Simulation summary

Crystal	Symmetry	Method	Remark	Highest Γ-point phonon frequency [cm-1]	measured
Ba3SrMo4O16	P1	DFT (r2SCAN)	without LO-TO splitting	911	Ba3SrMo4O16 (alloy, I41/a): highest zone-centre phonon = 892 cm⁻¹ (FT-Raman)
α-VAgO$_3$	-	DFT (r2SCAN)	without LO-TO splitting	911	highest zone-centre phonon = 930 cm⁻¹ (powder, ATR-FTIR)
klockmannite CuSe	-	DFT (r2SCAN)	has imaginary modes; without LO-TO splitting	262	highest zone-centre phonon = 262 cm⁻¹ (hexagonal CuSe, powder, micro-Raman spectroscopy)
Mg2InSbO6	R3	DFT (r2SCAN)	without LO-TO splitting	701	-
Ni2InSbO6	R3	r²SCAN+U	without LO-TO splitting	689	highest zone-centre phonon = 702 cm⁻¹ (single crystal, 300 K, polarized Raman scattering)
Heusler SnCuRh$_2$	-	DFT (r2SCAN)	without LO-TO splitting	210	-
SrY2TiN4	Cmcm	DFT (r2SCAN)	has imaginary modes; without LO-TO splitting	812	-
Ag4AuF5	Immm	DFT (r2SCAN)	has imaginary modes; without LO-TO splitting	442	-
CuSrF$_4$	I4/mcm	DFT (r2SCAN)	without LO-TO splitting	498	-
hexagonal TbO$_3$H$_3$	-	DFT (r2SCAN)	without LO-TO splitting	3799	-
SnF$_4$	I4$_1$/a	DFT (r2SCAN)	without LO-TO splitting	551	-
BiInO3	R-3	DFT (r2SCAN)	without LO-TO splitting	549	-
FeTi$_3$Sn$_2$P$_6$O$_{24}$	P1	r²SCAN+U	without LO-TO splitting	1242	-
Sn$_3$PO$_4$F$_3$	R3	DFT (r2SCAN)	without LO-TO splitting	1045	highest zone-centre phonon = 1058 cm⁻¹ (powder, FTIR absorption in KBr)
Ni$_3$CdCs$_4$F$_{12}$	R$\bar{3}$m	r²SCAN+U	without LO-TO splitting	485	-
Cs2GaSb2	Pnma	r²SCAN+rVV10	without LO-TO splitting	250	-
CrBa$_2$O$_4$	Pnma	r²SCAN+U	has imaginary modes; without LO-TO splitting	777	-
Pt$_2$Ca$_5$	C2/c	DFT (r2SCAN)	without LO-TO splitting	229	-
Ni$_3$N	P6$_3$22	DFT (r2SCAN)	without LO-TO splitting	623	-
In$_3$ZnAsSe$_4$	P1	r²SCAN+rVV10	without LO-TO splitting	234	-
NiP2S6	C2	r²SCAN+rVV10	without LO-TO splitting	584	-
AuPdF$_5$	P$\bar{1}$	DFT (r2SCAN)	without LO-TO splitting	569	-
CoBa$_2$F$_6$	P$\bar{1}$	r²SCAN+U	without LO-TO splitting	479	-
Ru$_2$Er$_2$O$_7$ pyrochlore	-	DFT (r2SCAN)	without LO-TO splitting	712	-